Calculated properties

LiBO2 in P21/c, -2.25% uniaxial strain along [001], other dimensions held by HSE06@PBE → theoretical band-gap energy 7.6 eV [experimental value: unstrained LiBO2 (P21/c): optical gap 7.56 eV (vacuum-UV transmission cutoff)]
L10 NiZn in P4/mmm, tetragonal, +3% (001) biaxial strain, out-of-plane dimension fixed by DFT (PBE) → lowest optical-branch frequency at the BZ center (negative for an imaginary mode) 187.5 cm^-1
Hf1 S2 in Fd-3m, cubic by PBE0@PBE → theoretical band-gap energy 2.2 eV [experimental value: Hf1 S2 (P-3m1): band gap 1.96 eV (n-type)]
Nb1 O8 V3 in Cm, monoclinic, treated as non-magnetic by r2SCAN meta-GGA → average DOS within approximately ±0.4 eV of the Fermi level 0.371 states/eV per atom, relative energy vs. FM start 317.8 meV per V atom
SeS2 in C2, -1% biaxial strain in the (010) plane by PBE0 → theoretical band-gap energy 2.8 eV
Cs2AgSbCl6 double perovskite, +1% isotropic strain within the (110) plane by r2SCAN meta-GGA → direction-averaged hole mass m_h (harmonic mean) 0.407 m0, strain energy 0.649 meV atom⁻¹, mean in-plane normal stress in the tension-positive convention 0.416 GPa
ordered ZnS0.5Se0.5 in P3m1, trigonal, -1.5% axial strain in the [11-20] direction by WC → theoretical band-gap energy 1.2 eV
SnP3 in R-3m, at 2 GPa by r2SCAN meta-GGA → average DOS within approximately ±0.2 eV of the Fermi level 0.215 states/eV per atom
ZnSnN2 in P-6m2 by PBE+D3(BJ) → E_form 0.7 eV atom⁻¹
Nb3WC2 in Cm, -0.5% uniaxial strain along [001] by PET-OMat-S (machine-learned potential) → strain energy 0.345 meV atom⁻¹, uniaxial stress (tension positive) -1.582 GPa
WP2 in C2/m, +1.5% uniaxial strain along [010] by DFT (PBEsol) → average DOS within approximately ±0.2 eV of the Fermi level 0.289 states/eV per atom, strain energy 2.868 meV atom⁻¹, uniaxial stress (tension positive) 4.202 GPa
Nb3Ag in Pm-3m by r2SCAN meta-GGA → volume 18 A^3/atom